First-principles data

PdS (space group P-3m1), As-on-S substitution (As(S)), 1-in-18 doping, with +2% equibiaxial strain parallel to (0001) by GGA-PBEsol => substitution energy -0.17 eV
Ag2Zn3Ga2 (space group C2/m) by AM05 => D(E) averaged from about 0.2 eV below to about 0.2 eV above EF 0.285 states/eV per atom
ordered W0.625Mo0.375 (space group P4/mmm), (110)-oriented surface, 6.7 Å thick film by WC => vacuum work function 4.55 eV
Co5Pt4 (space group I4/mmm) by MEAM (force field) => Voigt–Reuss–Hill shear modulus 84.90 GPa, Young's modulus E in the Hill approximation 226.9 GPa, C11 338.4 GPa, C12 139.1 GPa, C13 200.1 GPa, C33 327.3 GPa
Hf6AgSb2 (space group P-62m), (10-10)-oriented surface, 13.3 Å thick film by SevenNet-l3i5 (machine-learned potential) => γ_surf 1.03 J m-2
GaAl5N6 (space group P3m1), neutral vacant Al site (Va(Al)) (site 1 of 5), 48 atoms/cell by GGA-PBEsol (remark: doubtful: the moment doesn't fit the electron count, so bands are partly filled on this k-mesh) => total spin magnetic moment of the cell 1.874 μ_B, max. atomic spin moment ms 0.358 μ_B
Ba2SH2 (space group P-3m1), (11-20)-oriented surface, 8.9 Å thick film by TPSS => E_vac − E_VBM 3.87 eV
cubic SrRuO3 (space group Pm-3m) by LDA+SOC => D(E) averaged from about 0.4 eV below to about 0.4 eV above EF 0.733 states/eV per atom, max. atomic spin moment ms 0.743 μ_B, max. abs. orbital moment on a single atom 0.021 μ_B [observed: SrRuO3 (Pnma): ordered moment = 1.4 μB (for Ru, neutron powder diffraction)]